ordered In₀.₅Al₀.₅N in P3m1, +1.5% [11̄00] uniaxial strain | DFT-PBEsol | me*: 0.14 m_0
InS, sheet, +1% biaxial strain in its plane | DFT-r2SCAN | me*: 0.39 m_0
rhombohedral LAO in R3̄c, (0001)-plane biaxial strain: +3%, cell clamped out of plane | DFT-r2SCAN | me*: 1.03 m_0
LiAgTa₂O₆ in R3 | PBE+U | me*: 0.88 m_0
LaYSc₂O₆ in Pm | SCAN (remark: doubtful) | me*: 1.10 m_0
YGaInN₃ in P3m1 | DFT-PBEsol | me*: 0.15 m_0
Ga₂Al₂SiO₈ in Cm | DFT (LDA) | me*: 0.37 m_0
ordered In₀.₅Ga₀.₅P in Cm, +1.5% [100] uniaxial strain | DFT-PBEsol | me*: 0.07 m_0; vs experiment: In0.5Ga0.5P (alloy, F-43m): electron mass 0.092 m_e (film, optically detected cyclotron resonance)
MgZnO2 in R-3m, +2.25% biaxial strain in the (0001) plane | DFT-PBE | me*: 0.25 m_0
Ge3HfO8 in Immm, +1.5% uniaxial strain along [010], other dimensions held | DFT-PBE | me*: 0.23 m_0
ordered Hg₀.₂₅Zn₀.₇₅S₀.₇₅Se₀.₂₅ in P3m1 | optB88-vdW | me*: 0.12 m_0
ordered RbSrCl₁.₅I₁.₅ in Pmmm | DFT-PBE | me*: 0.40 m_0
YScGa2O6 in P-3m1 | DFT-PBEsol | me*: 0.36 m_0
niobium pentabromide (NbBr₅) in I4/m | PBE+D3(BJ) | me*: 0.97 m_0
Mg4ZrTiO8 in C2/m | DFT-r2SCAN (remark: doubtful) | me*: 1.92 m_0
Ba₂TiSnO₆ in P4/mmm, (001)-plane biaxial strain: +3% | DFT-PBEsol (remark: doubtful: the result may have an error that comes from the set-up or the analysis) | me*: 0.42 m_0